Calculated properties

RuGa2 intermetallic (space group Fddd, #70) by revTPSS -> lattice parameter a 4.713 Å, b 8.107 Å, unit cell dimension c 8.688 Å; vs measured: a = 8.19, c = 8.712 Å (orthorhombic TiSi2 type, ceramic, powder XRD, on the paper's own axes)
cooperite (PtS) by rVV10 -> formation energy from the elements -0.44 eV atom⁻¹; vs measured: formation enthalpy -81.6 kJ/mol (cooperite)
marcasite-type RuAs2 (space group Pnnm, #58) by DFT-HSE06 -> lattice parameter a 5.409 Å, b 6.177 Å, unit cell dimension c 2.966 Å; vs measured: a = 5.41, b = 6.17 Å (on the paper's own axes)
CaWO4 (space group I41/a) by B3LYP -> static εr 10.5; vs measured: static permittivity 10.7 (powder, microwave permittivity measurement)